* CsBaBi (space group No. 62): DFT (PBE) V/N 51.7 Å^3/atom
* Hf2Co17 (space group No. 166): DFT (r2SCAN) V/N 11.9 Å^3/atom
* MoSi2 (molybdenum disilicide) (space group No. 22): DFT (PBE) V/N 13.5 Å^3/atom [expt.: MoSi2 (I4/mmm): volume = 13.42 Å³/atom (diffraction)]
* Mn4Al5Si3 (space group No. 99): DFT (r2SCAN) V/N 12.2 Å^3/atom
* LiAlS2 (lithium aluminum disulfide) (space group No. 122): hybrid DFT (HSE06) V/N 19.8 Å^3/atom
* LaY2Ge6 (space group P42/nmc): DFT (r2SCAN) V/N 22.2 Å^3/atom
* Tm2Ag5In (space group No. 141), spin polarisation off: DFT (PBE) V/N 20.6 Å^3/atom
* Sr2Mg2Mn2Sn3 (space group No. 107): DFT (r2SCAN) V/N 27.4 Å^3/atom
* AgNiO2 (silver nickelate) (space group No. 12): r²SCAN+U V/N 11.5 Å^3/atom [expt.: AgNiO2 (R-3m): volume = 11.45 Å³/atom (diffraction)]
* Li3LaP2 (space group P-3m1): DFT (r2SCAN) V/N 17.9 Å^3/atom
* Li4CaAs2 (space group R-3m): DFT (r2SCAN) V/N 17.9 Å^3/atom
* GdRuSiH (space group No. 129): DFT (r2SCAN) V/N 15.2 Å^3/atom
* NaSnAs (space group No. 186): DFT (r2SCAN) V/N 27.4 Å^3/atom
* vacancy-ordered double perovskite cesium hexaiodotellurate: DFT (PBE) V/N 49.1 Å^3/atom
* BaBi2F8 (space group No. 166): DFT (PBE) V/N 15.3 Å^3/atom
* Zn(OH)Cl (space group No. 4): DFT (r2SCAN) V/N 15.7 Å^3/atom
* SrCaZn2Si2 (space group P-3m1), no spin: DFT (r2SCAN) V/N 22.4 Å^3/atom
* CuCo2O4 (copper cobaltite) (space group No. 141): r²SCAN+U V/N 9.2 Å^3/atom
* Au4P2S6 (space group No. 1): optB86b-vdW V/N 21.7 Å^3/atom
* HfSi (hafnium monosilicide) (space group No. 225): DFT (PBE) V/N 19.2 Å^3/atom [expt.: HfSi (Pnma): volume = 16.97 Å³/atom (diffraction)]
* Sr3N2 (strontium nitride) (space group No. 164): DFT (r2SCAN) V/N 25.1 Å^3/atom
* CrV2O7 (space group No. 12): DFT (r2SCAN) V/N 13.4 Å^3/atom
* MgNiO2 (space group No. 123): HSE06+D3 V/N 8.9 Å^3/atom
* La2CCl2 (space group No. 166): r²SCAN+rVV10 V/N 26.0 Å^3/atom
* Fe2NiIrPt (space group No. 8): DFT (r2SCAN) V/N 13.1 Å^3/atom
* RhO(OH) (space group Fdd2): r²SCAN+rVV10 V/N 8.1 Å^3/atom
* NaBa2O(BO3) (space group No. 15): DFT (r2SCAN) V/N 15.9 Å^3/atom
* LiMnPO4·6H2O (space group No. 161): r²SCAN+U+rVV10 V/N 8.2 Å^3/atom
* Ag3Fe(AsO4)2 (space group C2/m): r²SCAN+U V/N 12.8 Å^3/atom
* GeH4 (germanium tetrahydride) (space group No. 139): r²SCAN+rVV10 V/N 9.0 Å^3/atom
* NaLi2Sb (space group No. 225): hybrid DFT (HSE06) V/N 19.6 Å^3/atom
* rhombohedral BiAlO3 (space group R3c): DFT (r2SCAN) V/N 11.1 Å^3/atom